Simulation summary

HSE06@PBE gives monoclinic dibasic sodium phosphate in P2$_1$, monoclinic (+1% strain along the [010] axis, no transverse cell relaxation) a calculated lowest direct bandgap of 6.833 eV.
PET-OMat-S (machine-learned potential) gives monoclinic HfNiGe$_2$Si$_2$ in C2, monoclinic a cell volume per atom of 15.7 A^3/atom.
MACE-MPA-0 (machine-learned potential) predicts that tetragonal Cs$_2$CuF$_4$ in I4/mmm, tetragonal has a cell volume per atom of 20.0 A^3/atom.
r²SCAN predicts that WMoN2 in Pmc21 has a cell volume per atom of 10.1 A^3/atom.
GGA-PBE predicts that tetragonal Sc$_2$Al$_3$GaN$_6$ in P4mm, tetragonal has a cell volume per atom of 9.9 A^3/atom.
GGA-PBE predicts that alpha-disodium disulfide in P$\bar{6}$2m, hexagonal ((0001) biaxial strain, ε = +2%) has a cell volume per atom of 23.6 A^3/atom. In the lab, unstrained NaS (R-3m) shows a volume of 26.23 Å³/atom (diffraction).
PET-MAD-S 1.6 (machine-learned potential) predicts that trigonal MgIn$_2$HfO$_6$ in P$\bar{3}$m1, trigonal (+0.75% uniaxial deformation along [11$\bar{2}$0]) has a cell volume per atom of 12.7 A^3/atom.
PET-OMat-S (machine-learned potential) gives HgCd2SSe2 in Imm2 a G$_{VRH}$ of 14.85 GPa, a Young's modulus E in the Hill approximation of 40.18 GPa, a ν$_{VRH}$ of 0.353, an aggregate compressional wave velocity V$_P$ of 3.332 km/s, a polycrystalline transverse sound velocity of 1.587 km/s and a Debye temperature derived from elastic moduli of 173.2 K.
PET-MAD-S 1.6 (machine-learned potential) predicts that orthorhombic GeC$_3$ in Imm2, orthorhombic has a cell volume per atom of 8.6 A^3/atom.
GGA-PBEsol gives a sheet of GaSbTe$_2$Se (remark: doubtful) an E$_{vac}$ − E$_F$ of 5.40 eV.
GGA-PBE gives rhombohedral CaSnSe$_2$ in R$\bar{3}$m, rhombohedral ((11$\bar{2}$0) biaxial strain, ε = +1.5%) a calculated lowest direct bandgap of 1.005 eV.
PBEsol+D3 predicts that cubic AuSn$_3$ in Pm$\bar{3}$m, cubic (remark: without LO-TO splitting) has a highest phonon wavenumber at q = 0 (without LO–TO splitting) of 125 cm^-1.
GGA-PBE predicts that trigonal Rb$_3$As$_5$O$_9$ in P31m, trigonal has an E$_{form}$ of -1.43 eV atom⁻¹.
DFT-LDA gives trigonal ordered Cd$_{0.5}$Zn$_{0.5}$S$_{0.5}$Se$_{0.5}$ in P3m1, trigonal (-3.6% uniaxial deformation along [0001]) a calculated band gap E$_g$ of 1.21 eV. In experiments on Cd0.5Zn0.5S0.5Se0.5 (wurtzite, P63mc), the band gap is 2.43 eV (film, 300 K, optical transmission).
r2SCAN+rVV10 gives WMoO6 in P4/mmm (P4/mmm order with 33% unlike pairs) a calculated band gap E$_g$ of 0.18 eV.
PBE+D4 predicts that β-InSe in P63/mmc has a lowest zone-centre optic mode frequency (negative when imaginary) of 10.04 cm^-1.